First-principles data

KRhS₂ (R-3m, no. 166); DFT (PBEsol) (remark: doubtful); mean electronic dielectric constant ε∞ 10.30; directionally averaged lattice thermal conductivity κL at 300 K 11.91 W/(m K); κL (⊥ c, 300 K) 15.72 W/(m K); lattice contribution to the c-axis thermal conductivity at 300 K 4.281 W/(m K); average lattice thermal conductivity of the isotopically pure crystal at 300 K 12.09 W/(m K); orientationally averaged refractive index in the long-wavelength limit 3.209
GaPOSe2S (P1); DFT (PBEsol); mean electronic dielectric constant ε∞ 5.826; orientationally averaged refractive index in the long-wavelength limit 2.414
Be₂Si₂P₃Sb (C2, no. 5); DFT (PBEsol) (remark: doubtful); mean electronic dielectric constant ε∞ 11.37; orientationally averaged refractive index in the long-wavelength limit 3.372
CsRb2YI6 (R3); r2SCAN+D3(BJ); mean electronic dielectric constant ε∞ 2.834; orientationally averaged refractive index in the long-wavelength limit 1.683; Δn (ne − no) -0.002
beta-B₂O₃; DFT-LDA; mean electronic dielectric constant ε∞ 3.022; orientationally averaged refractive index in the long-wavelength limit 1.738; vs measured: B2O3 (amorphous): refractive index = 1.4597 (at 589 nm, 298 K, glass annealed 14 h at 498.6 K)
Mg3ZnSe2Te2 (C2); DFT (PBEsol); mean electronic dielectric constant ε∞ 5.905; orientationally averaged refractive index in the long-wavelength limit 2.430
Rb₂LaBiTe₄ (P2/m, no. 10); DFT (PBEsol); mean electronic dielectric constant ε∞ 8.180; orientationally averaged refractive index in the long-wavelength limit 2.860
Cd₂AlAsN₄ (Pmn2₁, no. 31); DFT (r2SCAN) (remark: doubtful); mean electronic dielectric constant ε∞ 5.813; orientationally averaged refractive index in the long-wavelength limit 2.411
BiAsTa₂O₈ (P-1, no. 2); DFT (r2SCAN); mean electronic dielectric constant ε∞ 4.987; orientationally averaged refractive index in the long-wavelength limit 2.233
zinc-blende BeSe (F-43m), at 5 GPa; r2SCAN+D4; mean electronic dielectric constant ε∞ 5.657; orientationally averaged refractive index in the long-wavelength limit 2.378; Δn (ne − no) 0.000; vs measured: BeSe (F-43m) at ambient pressure: electronic permittivity = 6.1
AlGa2P2Sb (Cm); DFT (PBEsol) (remark: doubtful); mean electronic dielectric constant ε∞ 11.82; orientationally averaged refractive index in the long-wavelength limit 3.438
ordered Ga₀.₄Al₀.₆Sb (R3m, no. 160), under 4 GPa pressure; DFT (PBEsol) (remark: doubtful); mean electronic dielectric constant ε∞ 13.23; orientationally averaged refractive index in the long-wavelength limit 3.637